DFT results

| Crystal | Symmetry | Case | Functional | V/N [Å³/atom] | experimental value |
|---|---|---|---|---|---|
| MoTlOCl4 | C2, #5 | - | r²SCAN+rVV10 | 23.4 | - |
| Cr3Si-type V3Ge | - | under uniaxial strain of +3% in the [110] direction | PET-MAD-S 1.6 (machine-learned potential) | 13.5 | unstrained V3Ge (Pm-3n): volume = 13.69 Å³/atom (diffraction) |
| niobium bismuth nitride Nb2BiN6 | C2/m, #12 | - | PBEsol | 13.6 | - |
| magnesium cadmium selenide Mg2Cd5Se7 | R3m, #160 | - | PET-OMat-S+D3(BJ) (machine-learned potential) | 27.9 | - |
| chalcopyrite-type ZnSiP2 | - | -2.4% (110) biaxial strain | HSE06 | 18.5 | - |
| Hf-Ti-Pt compound Hf3TiPt6 | Amm2, #38 | -0.5% (001) biaxial strain | r2SCAN | 17.0 | - |
| HfSSe | P6_3mc, #186 | under uniaxial strain of -0.75% in the [1-100] direction | rev-vdW-DF2 | 23.6 | - |
| FrCs3H4O4 | P1 | P1 order with 50% unlike pairs | PET-MAD-S 1.6 (machine-learned potential) | 18.8 | - |
| SnSiGeO6 | P1, #1 | - | rigid-ion Morse (force field) | 16.2 | - |
| iron cobalt nickel boride Fe4Co3NiB4 | Amm2, #38 | - | PBEsol | 8.5 | - |
| Hf-Zr-In compound HfZr6In | Amm2, #38 | under uniaxial strain of +1.6% in the [001] direction | PBEsol | 22.0 | - |
| Au-Cu-Li compound AuCu2Li | I-4m2, #119 | - | r2SCAN | 13.1 | - |